Simulation summary

At the r²SCAN level, cubic calcium titanate (Pm-3m) shows a lattice parameter along the a axis of 3.852 angstrom, a crystal density of 3.949 g cm⁻³ and an average nearest-neighbor distance of 2.086 angstrom. Measurements on it find a = 3.81 Å (perovskite (E2_1), indexed as cubic perovskite type). Measurements on CaTiO3 (orthorhombic phase II, Pnma) find a density of 4.1 g/cm³ (298 K). According to HSE06@PBE, SeTe3W2 (P3m1) ((0001) biaxial strain, ε∥ = -2.4%, ε⊥ = 0) has a computed lowest direct bandgap of 1.469 eV. According to PET-OMat-S (machine-learned potential), CrNiSe2 (P-3m1) (uniaxially strained by +1.6% along [1-100]) has a mean atomic volume of 16.8 Å^3/atom. According to PET-OMat-S (machine-learned potential), FeMnNi6 (P4/mmm) (uniaxially strained by -0.8% along [001]) has an E(ε) − E(0) of 0.345 meV/atom and a tension-positive uniaxial stress of -1.183 GPa. According to PBE, BRe3 (Cmcm) has a lattice parameter along the a axis of 2.903 angstrom, a length of lattice vector b of 9.395 angstrom, a unit cell dimension c of 7.344 angstrom, a crystal density of 18.88 g cm⁻³ and an average nearest-neighbor distance of 2.234 angstrom. In the lab, it shows a = 2.89, b = 9.313, c = 7.258 Å (diffraction, on the paper's own axes) and a density of 19.355 g/cm³ (X-ray). According to PBE+D3(BJ), alpha-Bi2O5Se (uniaxially strained by +1.5% along [001]) has a harmonic average of the effective mass of holes over crystal directions of 1.730 m_0, an E(ε) − E(0) of 0.930 meV/atom and a tension-positive uniaxial stress of 1.385 GPa. According to PBEsol, CaNb2O6Ta (Amm2) (under biaxial strain of -4.5% in the (100) plane) has a lattice parameter along the a axis of 2.994 angstrom, a length of lattice vector b of 11.16 angstrom, a unit cell dimension c of 6.993 angstrom, a crystal density of 7.144 g cm⁻³, an average nearest-neighbor distance of 1.995 angstrom and a min. Nb–1NN distance of 1.891 angstrom. At the PBEsol level, NiAs-type titanium arsenide shows a mean atomic volume of 17.1 Å^3/atom. At the r²SCAN level, marcasite ruthenium diphosphide shows a mean atomic volume of 14.6 Å^3/atom. Measurements on RuP2 (Pnnm) find a volume of 14.42 Å³/atom (diffraction). At the r²SCAN level, FeSi-type RhSn (ε = +1% along [110], all other strain components zero) shows an average nearest-neighbor distance of 2.699 angstrom, a min. Rh–1NN distance of 2.695 angstrom and a distance from Rh to its farthest first-shell neighbor of 3.203 angstrom. According to HSE06, a two-dimensional (2D) nanosheet of Se3TeW2 (remark: doubtful) has an E_vac − E_VBM of 5.14 eV. According to HSE06@PBE, cesium magnesium bromide (P63/mmc) has a computed lowest direct bandgap of 5.406 eV. At the PBE level, Bi2CuLiS6 (R3) (under biaxial strain of -1.2% in the (0001) plane) shows a mean atomic volume of 22.5 Å^3/atom. At the PBEsol level, tungsten trisulfide (Pm-3m) ((111) biaxial strain, ε∥ = +2.4%, ε⊥ = 0) (remark: without LO-TO splitting) shows a highest Γ-point phonon frequency of 331 1/cm. According to SCAN, Ba2O6ScTa (Amm2) has a computed lowest direct bandgap of 2.072 eV. Measurements on Ba2O6ScTa (Fm-3m) find a band gap of 4.66 eV (powder, diffuse reflectance). At the PBEsol+D3(BJ) level, c-sodium thioantimonate (at a pressure of 2 GPa) shows a computed lowest direct bandgap of 1.801 eV. At the HSE06 level, As3Ga2In (P3m1) shows a computed band gap of 0.72 eV. At the CHGNet 0.3.0 (machine-learned potential) level, CaO2SeV (Amm2) (remark: without LO-TO splitting) shows a highest Γ-point phonon frequency of 492 1/cm. According to PBE, zinc-blende GaAs (F-43m) has a hardness (Vickers, empirical estimate) of 6.119 GPa, a polycrystalline P-wave velocity of 4.763 km/s, a transverse sound velocity vt of the polycrystalline aggregate of 2.832 km/s and an elastic-constant Debye temperature TD of 324.7 K. Measurements on it find a Vickers hardness of 7.5 GPa (sphalerite, 50 g load), a longitudinal speed of sound of 5.09 km/s (298 K), a transverse speed of sound of 3.35 km/s (300 K) and a Debye temperature of 360 K (zinc blende, calorimetric). According to MACE-MPA-0 (machine-learned potential), CuO2Pb (P4/nmm) (remark: doubtful: it includes the strain energy of another functional's geometry) has a formation energy from the elements of -0.85 eV atom⁻¹. According to HSEsol, lead tetrafluoride (I4/mmm) has a computed lowest direct bandgap of 3.999 eV. At the HSE06@PBE level, Ge3O8Sn5 (Cm) (at a pressure of 0.5 GPa) shows a computed band gap of 2.16 eV. At the SCAN level, BaMg2P2 (P-3m1) (under biaxial strain of +1.2% in the (10-10) plane) shows a computed band gap of 1.38 eV. At the PET-OMAD-S (machine-learned potential) level, HgSr (Pm-3m) (same cell size and shape as CaHg) shows a polycrystalline shear modulus in the Voigt-Reuss-Hill approximation of 27.01 GPa, an E_Hill of 70.82 GPa, an elastic modulus C11 of 84.16 GPa, an elastic modulus C12 of 51.56 GPa, an elastic modulus C44 of 37.89 GPa and a polycrystalline Poisson's ratio ν (Hill average) of 0.311. According to SCAN, AlAsGaSb (R3m) (uniaxially strained by -2% along [0001]) has a computed band gap of 0.77 eV. At the PBEsol level, BiO6Pb2Ta (Amm2) shows a lattice parameter along the a axis of 8.067 angstrom, a length of lattice vector b of 6.326 angstrom, a unit cell dimension c of 6.524 angstrom, a crystal density of 8.981 g cm⁻³, an average nearest-neighbor distance of 2.068 angstrom and a min. Ta–1NN distance of 1.849 angstrom. At the PBE level, GeO4Si (P-6m2) shows a mean atomic volume of 19.2 Å^3/atom. According to MACE-MPA-0 (machine-learned potential), N2ScY (P4/mmm) has a lowest zone-center optical phonon frequency (negative if imaginary) of -81.63 1/cm. At the HSE06@PBE level, BaO6SrZr2 (Fm-3m) (under biaxial strain of -0.8% in the (111) plane) shows a computed band gap of 5.11 eV. At the PBE+D3(BJ) level, Ga3Sb3Se4Te5 (Cm) shows a mean atomic volume of 26.6 Å^3/atom. According to r2SCAN+D4, Cd2SSe (P4/mmm) (uniaxially strained by +1.6% along [001]) has a mean atomic volume of 21.5 Å^3/atom. At the PBEsol level, AgMo3 (Pm-3m) (same cell size and shape as Mo3Ni) shows an average nearest-neighbor distance of 2.705 angstrom and an average distance from the Ag site to its 12 nearest neighbors of 2.705 angstrom.